CsAuHgTe2 [Cmme] was studied in optB88-vdW, where its hole mass (harmonic mean over directions) equals 0.483 m_e.
Within r²SCAN, Zr2B [R-3m] is found to have a volume of 17 Å³/atom.
Within r²SCAN, zinc-blende SiGe is found to have a lattice constant a of 5.544 Å, a density of 3.927 g/cm³, a mean distance to the nearest neighbour of 2.400 Å and a shortest distance from Si to another atom of 2.400 Å.
Within HSE, InAl4N2Sb3 [R3m] is found to have a computed band gap of 0.0 eV.
Within r²SCAN, Ca2Pt3Zn [R-3m] is found to have a density of states within about 0.4 eV of the Fermi level of 0.348 states/eV per atom.
Y2GeMoO8 [I-4] was studied in r²SCAN, where its volume equals 12 Å³/atom.
SrPd2GeP [I4mm] was studied in MACE-MPA-0 (machine-learned potential), where its volume equals 19 Å³/atom.
Pt [P63/mmc] was studied in r²SCAN, where its density of states within about 0.2 eV of the Fermi level equals 1.645 states/eV per atom, its mean Fermi velocity equals 3.594 10⁵ m/s, its Drude plasma energy (mean over directions) equals 7.052 eV, its Drude plasma energy (in the basal plane) equals 7.944 eV, its Drude plasma energy (along c) equals 4.795 eV and its resistivity times mean free path, ρλ (mean over directions) equals 4.646 10⁻¹⁶ Ω m². Experiment gives Pt (Fm-3m) a plasma energy of 5.1 eV and a plasma energy of 5.15 eV (Drude fit by eye to infrared optical constants).
Ta2MoN3 [R32] was studied in PET-MAD-S 1.6 (machine-learned potential), where its formation energy equals -1.0 eV/atom.
Within r²SCAN, LiAcPb2Se4 [I4/mmm] is found to have a lowest optical phonon at the zone centre (negative if imaginary) of -73.14 cm⁻¹.
Within PET-MAD-S 1.6 (machine-learned potential), YSc2InN4 [I4/mmm] is found to have a volume of 13 Å³/atom.
Sc2HfN [Immm] was studied in PET-OMAD-S (machine-learned potential), where its volume equals 17 Å³/atom.
AlZn3 [R-3m] (biaxially strained by +3% in the (0001) plane) was studied in HSE (remark: doubtful: differences from other cells or methods may come from unequal k-meshes, smearings or other settings; without LO-TO splitting), where its highest zone-center phonon equals 276 cm-1.
MnCoNiTl [F-43m] was studied in HSE (remark: without LO-TO splitting), where its highest zone-center phonon equals 205 cm-1.
HfNb3N4 [Pmm2] was studied in GGA-PBEsol (remark: without LO-TO splitting), where its highest zone-center phonon equals 656 cm-1.
Within r²SCAN, Cs2ThIBr5 [Cm] is found to have a mean distance from I to its nearest neighbour of 3.093 Å and a mean distance from Br to its nearest neighbour of 2.838 Å.
TiTaC [P21/m] was studied in GGA-PBEsol, where its volume equals 13 Å³/atom.
Within GGA-PBEsol, ZrPb2 [Cmcm] is found to have a volume of 25 Å³/atom.
Within BEEF-vdW, TaNbMo8 [Cmmm] (biaxially strained by -1% in the (001) plane) is found to have a computed band gap of 0.0 eV.
TaWNiCu [Pmmm] was studied in mBEEF, where its volume equals 13 Å³/atom.
La2NiIr [Cm] was studied in r²SCAN, where its density of states within about 0.4 eV of the Fermi level equals 0.962 states/eV per atom, its highest zone-centre vibration of the computed cell equals 257.8 cm⁻¹ and its energy of mixing from LaIr and LaNi in the R-3m structure equals -54.50 meV/atom.
Within PET-OMat-S (machine-learned potential), CaAl3Ge [Cm] (remark: doubtful) is found to have a shear modulus (Hill average) of 9.63 GPa, a Young's modulus (Hill average) of 27.31 GPa, a Poisson's ratio (Hill average) of 0.418, a longitudinal speed of sound in a polycrystal of 4.698 km/s, a transverse speed of sound in a polycrystal of 1.759 km/s and an elastic Debye temperature of 216.6 K.
CoCu5 [Cmmm] was studied in HSE, where its magnetic moment equals 0.3 μB/atom.
HfVSe4 [P2/m] was studied in rVV10, where its magnetic moment equals 0.2 μB/atom.
Within r²SCAN, MgZnS2 [I-42d] (4 GPa) is found to have a change in volume of -5.104 %.
Within rev-vdW-DF2, Bi2S2Se [R-3m] (under uniaxial strain of +1.6% in the [1-100] direction) (remark: without LO-TO splitting) is found to have a highest zone-center phonon of 244 cm-1.
LuRu3B [Pm-3m] was studied in MS2, where its computed band gap equals 0.0 eV.
Sr2ZnO2Cl2 [I4/mmm] was studied in HISS, where its lowest optical phonon at the zone centre (negative if imaginary) equals 96.04 cm⁻¹.
Within PET-OMAD-S (machine-learned potential), Zr2PtPdSi2 [P-6m2] is found to have a bulk modulus of 145 GPa.
Within r²SCAN+D3(BJ), InBrCl2 [P1] is found to have a volume of 28 Å³/atom.
SrCuAsF [P4/nmm] was studied in vdW-DF2, where its lowest optical phonon at the zone centre (negative if imaginary) equals 50.42 cm⁻¹.
Within HSE, NaAgGa2Te4 [I-4] (remark: without LO-TO splitting) is found to have a highest zone-center phonon of 207 cm-1.